KHgSb (P63/mmc): calculated and measured properties

Band gap: calculated: GGA-PBEsol 0.00 eV; HSE 0.00 eV; HSEsol 0.00 eV; rVV10 0.00 eV; r²SCAN 0.00 eV; WC 0.00 eV; optB86b-vdW 0.00 eV; mBJ 0.00 eV; GGA-PBE 0.00 eV; revPBE 0.00 eV; r²SCAN+rVV10 0.00 eV; DFT-LDA 0.00 eV; TASK 0.00 eV; revPBE+D3(BJ) 0.00 eV | measured: 0.2 eV (roughly, an indirect gap, at 10 K, by angle-resolved photoemission, on a single crystal)
Lattice constant c: calculated: GGA-PBEsol 10.14 Å; r²SCAN 10.26 Å | measured: 10.22 Å (powder diffraction)
Lattice constant a: calculated: r²SCAN 4.839 Å; GGA-PBEsol 4.802 Å; GGA-PBE 4.899 Å | measured: 4.78 Å (powder diffraction)